Q: What does G0W0@r2SCAN give for delafossite AgInO2 (R-3m) (on the r2SCAN structure)?
A: The calculated direct band gap is 2.73 eV.
When it is measured, the smallest direct gap is 3.0 eV (3-layer polytype, powder, diffuse reflectance).

Q: What does RPBE give for BrOTi (Pmmn) (remark: it relaxed far from the starting structure)?
A: The lattice constant a is 3.415 Å, the unit-cell edge length b is 4.106 Å and the c is 9.851 Å.
As measured, BrOTi (Pmmn) has a = 3.485 Å (short in-plane axis, on the paper's own axes).

Q: What does PBE+D3 give for EuIr2Si2 (I4/mmm)?
A: The compressional wave velocity vp is 5.06 km/s, the transverse sound speed cT is 3.02 km/s and the Debye temperature θD is 388 K.
In experiments on EuIr2Si2 (I4/mmm), the Debye temperature is 270 K (single crystal, calorimetric, low-temperature specific heat).

Q: What does B3LYP give for CInZr2 MAX phase?
A: The isotropic modulus of rigidity is 81.8 GPa, the isotropic Young's modulus is 200 GPa, the isotropic Poisson ratio ν is 0.221, the single-crystal elastic constant C11 is 251 GPa, the single-crystal elastic constant C12 is 65.1 GPa and the single-crystal elastic constant C13 is 56.3 GPa.

Q: What does optB88-vdW give for NdPO4 (P21/c)?
A: The single-crystal elastic constant C33 is 201 GPa, the single-crystal elastic constant C44 is 55.9 GPa and the single-crystal elastic constant C66 is 51.8 GPa.

Q: What does r2SCAN0 give for fluorite CaF2 (remark: without LO-TO splitting)?
A: The highest-frequency Γ mode without LO–TO splitting is 334 cm-1.
In the lab, it shows a highest zone-centre phonon of 320 cm⁻¹ (fluorite, Raman spectroscopy).

Q: What does r2SCANh give for wolframite-type MgO4W?
A: The calculated E_gap is 4.70 eV.
As measured, it has an optical gap of 4.17 eV (at an unstated temperature, by ultraviolet–visible spectroscopy, on a sample made by solid-state reaction).

Task: estimate the r2SCAN+D4 result for L12 CoPt3.
Answer: volume per atom 14.4 Å^3/atom
When it is measured, the volume is 14.06 Å³/atom (diffraction).

Task: estimate the MS2 result for Fe2GeO4 (Fd-3m).
Answer: E_form -1.43 eV per atom

Task: estimate the optB86b-vdW result for cotunnite-type BaH2.
Answer: E_form -0.61 eV per atom
Experiment gives it a formation enthalpy of -171.5 kJ/mol (orthorhombic, 298 K).

Task: estimate the vdW-DF3-opt2 result for KCu3S2 (C2/m).
Answer: volume per atom 17.6 Å^3/atom
In the lab, it shows a volume of 18.23 Å³/atom (diffraction).

Task: estimate the HSEsol result for CaO.
Answer: isotropic modulus of rigidity 85.1 GPa, isotropic Young's modulus 207 GPa, isotropic Poisson ratio ν 0.218, single-crystal elastic constant C11 242 GPa, single-crystal elastic constant C12 62.9 GPa and single-crystal elastic constant C13 62.9 GPa
Experiment gives CaO (Fm-3m) a shear modulus of 81.2 GPa (lime, 298 K, isotropic average), a Young's modulus of 200 GPa (ceramic), a Poisson's ratio of 0.218 (rock salt, 298 K, Hill average of single-crystal constants, pulse ultrasonics), a C11 of 226 GPa and a C12 of 60 GPa.